Calculated properties

Calculations on ScGaAlN3 [P3m1] with HSE06 yield a calculated lowest direct bandgap of 3.240 eV.

When Sc2O3 (cubic, Ia-3) is measured, the band gap is 6.0 eV. Calculations on Sc2O3 [Pbca] with HSE06 yield a calculated lowest direct bandgap of 5.821 eV.

Calculations on C3H5N5 [P2_1/c] (at p = 1 GPa) with DD-RSH-CAM yield a calculated lowest direct bandgap of 6.997 eV.

With HISS+SOC, we obtain for CaPd4O8 [R-3m] (remark: doubtful) a calculated lowest direct bandgap of 1.330 eV.

With GFN1-xTB (tight binding), we obtain for TiMoS2Se2 [P3m1] (+3% uniaxial strain along [11-20], other dimensions held) (remark: doubtful: it relaxed to a cell whose proportions differ from the given one's by over 8%) a calculated lowest direct bandgap of 0.416 eV.

Calculations on LaAsO3 [R3m] (lattice parameters set to LuAsO3 values) with PBEsol yield a calculated lowest direct bandgap of 3.165 eV.

Calculations on Cs2SrSnGeS4 [Cm] with evGW0@r2SCAN yield a calculated lowest direct bandgap of 2.265 eV.

Calculations on Na6O2ClBr [Cmmm] with CAM-B3LYP yield a calculated lowest direct bandgap of 6.479 eV.

With r2SCAN, we obtain for GaAl2PAs2 [Imm2] (-1% (100) biaxial strain) a calculated lowest direct bandgap of 2.096 eV.

With HSE06, we obtain for ordered Li2Sn0.5Si0.5S3 [P1] (uniaxial strain ε = +4.5% along [100]) a calculated lowest direct bandgap of 3.497 eV, a median of the optical transition energies of 7.886 eV, an elastic strain energy of 6.503 meV per atom and a uniaxial stress (tension positive) of 2.350 GPa.

With r2SCAN+rVV10, we obtain for C12H4I4Se2S4 [P-1] (at p = 4 GPa) (remark: doubtful: the gap is so narrow that the bands may be crossed or inverted) a calculated lowest direct bandgap of 0.043 eV.

With BLYP, we obtain for Pb3Cd2Se5 [R-3m] (uniaxial strain ε = -1% along [11-20]) a calculated lowest direct bandgap of 0.726 eV.

Calculations on C36H32O4 [P-1] (at p = 3 GPa) with PBEsol0 yield a calculated lowest direct bandgap of 4.819 eV.

Calculations on MgGaF5 [C2/c] (-3.6% (100) biaxial strain) with revM06 yield a calculated lowest direct bandgap of 10.57 eV.

Calculations on B2AsBi [R3m] with PBEsol (remark: doubtful: the gap is so narrow that the bands may be crossed or inverted) yield a calculated lowest direct bandgap of 0.194 eV.

With optB86b-vdW, we obtain for LiNCO [R-3] a calculated lowest direct bandgap of 5.025 eV.

Calculations on ordered MgZr0.5Ti0.5O3 [P4/mmm] with HSE06 yield a calculated lowest direct bandgap of 2.410 eV.

In experiments on SiO2 (P42/mnm), the optical gap is 8.75 eV (single crystal, 290 K, optical absorption threshold). With PBEsol, we obtain for beta-cristobalite SiO2 [I-42d] a calculated lowest direct bandgap of 5.780 eV.

Calculations on CaMgAg4Si2S8 [Amm2] with r2SCANh yield a calculated lowest direct bandgap of 2.644 eV.

Calculations on Cs3Nb2S11 [C2/c] with DSH yield a calculated lowest direct bandgap of 3.270 eV.

With HSE06, we obtain for LiCa2AgCl6 [R3] (at 2 GPa) a calculated lowest direct bandgap of 5.404 eV and a median of the optical transition energies of 10.94 eV.

With GW (G₀W₀@PBEsol), we obtain for LiScSn2O6 [R3] a calculated lowest direct bandgap of 4.342 eV.

With HSE06+D3, we obtain for C18H12N4 [P-1] (at p = 2 GPa) a calculated lowest direct bandgap of 2.117 eV.

With DD-r2SCANH, we obtain for Na2Ba2UO2S4 [P-1] (+1.5% (001) biaxial strain) a calculated lowest direct bandgap of 3.227 eV.

Calculations on Ga3In4As4Sb3 [R3m] (at p = 6 GPa) with HSE06 yield a calculated lowest direct bandgap of 0.933 eV.

Calculations on CsLaIn2Cl6 [R3] with B3PW91 yield a calculated lowest direct bandgap of 5.104 eV.

With PBEsol, we obtain for CdPb4S4Se [R3m] (lattice parameters set to MgPb4S4Se values) a calculated lowest direct bandgap of 0.345 eV.

With PBEsol+D3(BJ)-ATM+SOC, we obtain for C2H5NO2 [P1] (at p = 4 GPa) a calculated lowest direct bandgap of 4.871 eV.

Calculations on C14H8Hg2I4S6 [P-1] with HSE06+D3 yield a calculated lowest direct bandgap of 2.731 eV.

Calculations on Mg6GeO8 [Fm-3m] (+1.6% (001) biaxial strain) with HSE06 yield a calculated lowest direct bandgap of 6.052 eV, an elastic strain energy of 4.250 meV per atom and an avg. in-plane stress (+ = tension) of 4.417 GPa.

Calculations on In4Sb2Se9 [Cm] with MS-PBEl yield a calculated lowest direct bandgap of 0.777 eV.

With r2SCAN+D3(BJ), we obtain for C6H8N10O10 [P-1] (at 6 GPa) a calculated lowest direct bandgap of 2.304 eV.